{"compound": "rhombohedral BeS (beryllium sulphide)", "space_group": "R3m, no. 160", "method": "a learned potential, on a structure that the potential relaxed and DFT didn't", "MLIP-relaxed volume (no DFT relaxation) [Å^3/atom]": 14.82, "MLFF formation energy E_form of the MLFF-optimised structure without DFT re-optimisation [eV atom⁻¹]": -1.246, "machine-learned force field energy above the hull of competing phases (MLFF-optimised geometry, not optimised by DFT) [meV per atom]": 71, "measured": "BeS (F-43m): formation enthalpy -233 kJ/mol (298 K, thermochemical tables)"}
{"compound": "cubic BHf3O3Sc", "space_group": "Pm-3m, no. 221", "method": "a learned potential, on a structure that the potential relaxed and DFT didn't", "MLIP-relaxed volume (no DFT relaxation) [Å^3/atom]": 11.96, "MLFF formation energy E_form of the MLFF-optimised structure without DFT re-optimisation [eV atom⁻¹]": -2.271, "machine-learned force field energy above the hull of competing phases (MLFF-optimised geometry, not optimised by DFT) [meV per atom]": 286}
{"compound": "Ti3Ta2Mo2PtB8", "space_group": "Pmmm", "method": "a learned potential, on a structure that the potential relaxed and DFT didn't", "MLIP-relaxed volume (no DFT relaxation) [Å^3/atom]": 10.42, "MLFF formation energy E_form of the MLFF-optimised structure without DFT re-optimisation [eV atom⁻¹]": -0.837, "machine-learned force field energy above the hull of competing phases (MLFF-optimised geometry, not optimised by DFT) [meV per atom]": 36}
{"compound": "rhombohedral Hf3La2N7Nb2", "space_group": "R3m, no. 160", "method": "a learned potential, on a structure that the potential relaxed and DFT didn't", "MLIP-relaxed volume (no DFT relaxation) [Å^3/atom]": 12.65, "MLFF formation energy E_form of the MLFF-optimised structure without DFT re-optimisation [eV atom⁻¹]": -1.563, "machine-learned force field energy above the hull of competing phases (MLFF-optimised geometry, not optimised by DFT) [meV per atom]": 68}
{"compound": "Ge", "space_group": "P-3m1", "method": "a learned potential, on a structure that the potential relaxed and DFT didn't", "MLIP-relaxed volume (no DFT relaxation) [Å^3/atom]": 22.47, "MLFF formation energy E_form of the MLFF-optimised structure without DFT re-optimisation [eV atom⁻¹]": 0.130, "machine-learned force field energy above the hull of competing phases (MLFF-optimised geometry, not optimised by DFT) [meV per atom]": 130, "measured": "Ge (Fd-3m): volume 22.64 Å³/atom (298 K, diffraction)"}
{"compound": "Hf6Ga3Ge8", "space_group": "P1", "method": "a learned potential, on a structure that the potential relaxed and DFT didn't", "MLIP-relaxed volume (no DFT relaxation) [Å^3/atom]": 18.25, "MLFF formation energy E_form of the MLFF-optimised structure without DFT re-optimisation [eV atom⁻¹]": -0.491, "machine-learned force field energy above the hull of competing phases (MLFF-optimised geometry, not optimised by DFT) [meV per atom]": 85}
{"compound": "rhombohedral C2SnTa2Zr", "space_group": "R-3m, no. 166", "method": "a learned potential, on a structure that the potential relaxed and DFT didn't", "MLIP-relaxed volume (no DFT relaxation) [Å^3/atom]": 15.07, "MLFF formation energy E_form of the MLFF-optimised structure without DFT re-optimisation [eV atom⁻¹]": -0.708, "machine-learned force field energy above the hull of competing phases (MLFF-optimised geometry, not optimised by DFT) [meV per atom]": 49}
{"compound": "orthorhombic AlHf9Si4", "space_group": "Fmmm, no. 69", "method": "a learned potential, on a structure that the potential relaxed and DFT didn't", "MLIP-relaxed volume (no DFT relaxation) [Å^3/atom]": 18.52, "MLFF formation energy E_form of the MLFF-optimised structure without DFT re-optimisation [eV atom⁻¹]": -0.692, "machine-learned force field energy above the hull of competing phases (MLFF-optimised geometry, not optimised by DFT) [meV per atom]": 35}
{"compound": "Sr3Mg3Si4O14", "space_group": "Cm", "method": "a learned potential, on a structure that the potential relaxed and DFT didn't", "MLIP-relaxed volume (no DFT relaxation) [Å^3/atom]": 13.08, "MLFF formation energy E_form of the MLFF-optimised structure without DFT re-optimisation [eV atom⁻¹]": -3.297, "machine-learned force field energy above the hull of competing phases (MLFF-optimised geometry, not optimised by DFT) [meV per atom]": 58}
{"compound": "trigonal Au6BaGe6Sc5", "space_group": "P31m, no. 157", "method": "a learned potential, on a structure that the potential relaxed and DFT didn't", "MLIP-relaxed volume (no DFT relaxation) [Å^3/atom]": 19.42, "MLFF formation energy E_form of the MLFF-optimised structure without DFT re-optimisation [eV atom⁻¹]": -0.658, "machine-learned force field energy above the hull of competing phases (MLFF-optimised geometry, not optimised by DFT) [meV per atom]": 90}
{"compound": "KW5ReSbTe7", "space_group": "P1", "method": "a learned potential, on a structure that the potential relaxed and DFT didn't", "MLIP-relaxed volume (no DFT relaxation) [Å^3/atom]": 25.13, "MLFF formation energy E_form of the MLFF-optimised structure without DFT re-optimisation [eV atom⁻¹]": -0.102, "machine-learned force field energy above the hull of competing phases (MLFF-optimised geometry, not optimised by DFT) [meV per atom]": 127}
{"compound": "monoclinic LaN3Ni", "space_group": "C2/m, no. 12", "method": "a learned potential, on a structure that the potential relaxed and DFT didn't", "MLIP-relaxed volume (no DFT relaxation) [Å^3/atom]": 15.94, "MLFF formation energy E_form of the MLFF-optimised structure without DFT re-optimisation [eV atom⁻¹]": -0.438, "machine-learned force field energy above the hull of competing phases (MLFF-optimised geometry, not optimised by DFT) [meV per atom]": 171}